Crystal  Symmetry  System  Functional  Remark  Result  experimental value
AlB2-type CrB$_2$  -  -  HISS  -  density of states within about 0.4 eV of the Fermi level 0.166 states/eV per atom; spin polarisation near the Fermi level 9.42 %; largest spin moment on one atom 2.558 μB  ordered moment 0.5 μB (hexagonal C32 (AlB2-type), single crystal, for Cr, neutron scattering)
InGa$_6$As$_4$Sb$_3$  P1, no. 1  neutral Sb-on-As antisite defect (site 1 of 4), 28-atom cell, from the pure elements  PBEsol  -  defect formation energy 0.39 eV  -
CaZnO$_2$  Pnma, no. 62  (001) face, 10.7 Å film  r2SCAN  -  computed smallest direct gap 2.445 eV  -
AgPt$_3$Au$_4$Al$_8$  P1, no. 1  -  MS1  doubtful: it includes the strain energy of another functional's geometry  energy of formation -0.70 eV/atom  -